{"formula": "ordered Sc0.5Al0.5N", "sg": "R-3m", "xc": "HSE06", "computed min. direct gap [eV]": 3.921}
{"formula": "paraelectric lithium niobate", "sg": "R-3c", "case": "+0.5% (0001) biaxial strain", "xc": "PBE", "computed min. direct gap [eV]": 2.600, "experiment": "unstrained LiNbO3 (R3c): smallest direct gap 4.12 eV (optical absorption)"}
{"formula": "BeCd2PbSe4", "sg": "Pmm2", "xc": "GLLB-SC", "computed min. direct gap [eV]": 2.035}
{"formula": "NaNO2 (sodium nitrite)", "sg": "Imm2", "xc": "PBEsol", "computed min. direct gap [eV]": 2.576, "experiment": "optical gap 3.14 eV (293.15 K, optical absorption edge)"}
{"formula": "ScInO3", "sg": "R32", "case": "-3% (0001) biaxial strain", "xc": "PBEsol", "computed min. direct gap [eV]": 3.355}
{"formula": "WTe2 (tungsten ditelluride)", "case": "freestanding sheet, biaxial in-plane strain ε = +0.5%", "xc": "HSEsol", "remark": "doubtful: the step to a band edge, which was taken from another method's bands, may not hold here", "computed min. direct gap [eV]": 1.673}
{"formula": "ordered In0.5GaAl0.5O3", "sg": "R3", "xc": "HSE06@PBE", "computed min. direct gap [eV]": 4.142}
{"formula": "BiSbTe3", "case": "freestanding sheet", "xc": "HSE06@PBE", "computed min. direct gap [eV]": 1.432}
{"formula": "ordered AgTa0.5Nb0.5O3", "sg": "C2/c", "xc": "HSE06@PBE", "computed min. direct gap [eV]": 3.904}
{"formula": "ordered W0.5Mo0.5Te2", "sg": "Cm", "case": "+1% (100) biaxial strain", "xc": "LDA", "computed min. direct gap [eV]": 0.977}
{"formula": "HfS2 (hafnium disulfide)", "case": "freestanding sheet", "xc": "PBE", "computed min. direct gap [eV]": 2.102}
{"formula": "W2SSe3", "sg": "P3m1", "xc": "PBEsol", "computed min. direct gap [eV]": 1.308}